{"compound": "MnN", "space_group": "#119", "method": "r2SCAN meta-GGA", "density of states within about 0.4 eV of the Fermi level [states/eV per atom]": 0.639, "largest spin moment on one atom [μB]": 2.658, "measured": "MnN (theta-MnN, tetragonally distorted NaCl type, I4/mmm): ordered moment 3.3 μB (for Mn, 300 K, neutron powder diffraction)"}
{"compound": "Fe2Se4Zn", "space_group": "#227", "method": "r2SCAN meta-GGA", "remark": "not the ground state", "magnetic moment [μB per atom]": 0.7}
{"compound": "Hf3NbO8", "space_group": "#38", "system": "[010] axis strained uniaxially by -2%", "method": "PET-OMat-S (machine-learned potential)", "volume [Å³ per atom]": 11}
{"compound": "Ge2Si3", "space_group": "#160", "system": "shear strain of +3.6% between the [11-20] and [0001] directions", "method": "Tersoff (force field)", "energy relative to the unstrained cell [meV/atom]": 4.231, "shear stress [GPa]": 1.784}
{"compound": "HfMnO6Sr2", "space_group": "#123", "system": "with the lattice vectors of Sr2TiMnO6", "method": "GGA-PBEsol", "magnetic moment [μB per atom]": 0.3}
{"compound": "BaCaTi2O6", "space_group": "P4/mmm", "system": "+0.5% biaxial strain in the (001) plane", "method": "GGA-PBEsol", "lattice constant a [Å]": 3.928, "lattice constant c [Å]": 7.777, "density [g/cm³]": 5.109, "mean distance to the nearest neighbour [Å]": 2.099, "shortest distance from Ti to its first shell of neighbours [Å]": 1.887, "longest distance from Ti to its first shell of neighbours [Å]": 2.002}
{"compound": "BrHfN", "system": "sheet", "method": "PET-MAD-S 1.6+D3(BJ) (machine-learned potential)", "mean in-plane Young's modulus of the sheet [N/m]": 132.5}
{"compound": "CoNi2RuSi8", "space_group": "#166", "system": "(11-20) in-plane biaxial strain of +2.4%", "method": "GGA-PBE", "volume [Å³ per atom]": 14}
{"compound": "HfTa3O8", "space_group": "C2/m", "system": "on the lattice of HfTi3O8", "method": "GGA-PBE", "density of states within about 0.4 eV of the Fermi level [states/eV per atom]": 0.491}
{"compound": "alpha-O2Te", "system": "[110] axis strained uniaxially by -1.2%", "method": "PET-OMAD-S (machine-learned potential)", "energy relative to the unstrained cell [meV/atom]": 0.840, "uniaxial stress, positive in tension [GPa]": -1.567}
{"compound": "Ga3InSSe3", "space_group": "#156", "system": "under 4.5 GPa", "method": "PBEsol+D3(BJ)", "hole mass (harmonic mean over directions) [m_e]": 0.213}
{"compound": "Al2CoRh", "space_group": "#123", "system": "with the lattice vectors of CoNiAl2", "method": "GGA-PBE", "magnetic moment [μB per atom]": 0.1}